Simulation summary

hexagonal TaReS2Te2 [P-6m2]
functional: PBE+D3(BJ)
V/N: 20 Å³ per atom

Mn3PdN [Pm-3m], on the lattice of Mn3NiN
functional: rSCAN
magnetic moment per atom: 1.9 Bohr magnetons per atom

Cu2O [Pn-3m], +6.75% shear strain between [001] and [110]
functional: hybrid DFT (HSE06)
theoretical minimum direct band gap: 1.881 eV
expt.: unstrained Cu2O (cuprite, Pn-3m): band gap 2.1 eV

rhombohedral Li2TaNbO6 [R-3], ε_[11-20] = +1%, uniaxial
functional: DFT (PBE)
theoretical minimum direct band gap: 2.936 eV

rhombohedral CdMnSSe [R3m], (0001) in-plane biaxial strain of +1%
functional: SevenNet-0 (machine-learned potential)
V/N: 21 Å³ per atom

tetragonal lutetium tetraboride [P4/mbm]
functional: PET-MAD-S 1.6 (machine-learned potential)
V/N: 10 Å³ per atom

rhombohedral Mg2PI [R3m], at the lattice parameters of Mg2PBr
functional: PBE+D3
bulk modulus B: 44 GPa

gallium(III) phosphide, (001) in-plane biaxial strain of -3%
functional: revPBE
theoretical Eg: 1.4 eV
expt.: GaP (F-43m): band gap 2.25 eV (p-type)

Al4P3Bi [Amm2]
functional: GFN1-xTB (tight binding)
minimum optical phonon frequency ω_min at the Γ point (imaginary modes negative): -52.95 cm-1

monoclinic GaAlO3 [Cm], (001) in-plane biaxial strain of +2%
functional: DFT (PBEsol)
V/N: 10 Å³ per atom

trigonal TaReAl10 [P312]
functional: DFT (PBEsol)
enthalpy of formation: -0.2 eV per atom

Cd3SeTe2 [I-4m2], at 4.5 GPa
functional: DFT (PBEsol)
theoretical Eg: 0.7 eV

GaSe [P-6m2], +2.4% uniaxial strain along [11-20], other dimensions held
functional: HSE06@PBE
theoretical Eg: 1.3 eV
expt.: unstrained GaSe (2H epsilon layered hexagonal, P-6m2): band gap 1.96 eV (300 K, photoconductivity spectroscopy)

monoclinic Mg2CdZnO4 [Pm], +3.38% shear deformation between [001] and [010]
functional: HSE06@PBE
theoretical Eg: 2.7 eV

monoclinic InCuO [C2/c]
functional: DFT (r2SCAN)
V/N: 18 Å³ per atom

tetragonal HfCoNiSi2 [I-4m2], (100) in-plane biaxial strain of +1.5%
functional: DFT (r2SCAN)
electronic density of states near the Fermi level (within about 0.2 eV): 0.410 states/eV per atom
spin polarization near EF: 3.64 %
largest on-site spin moment: 0.850 μ_B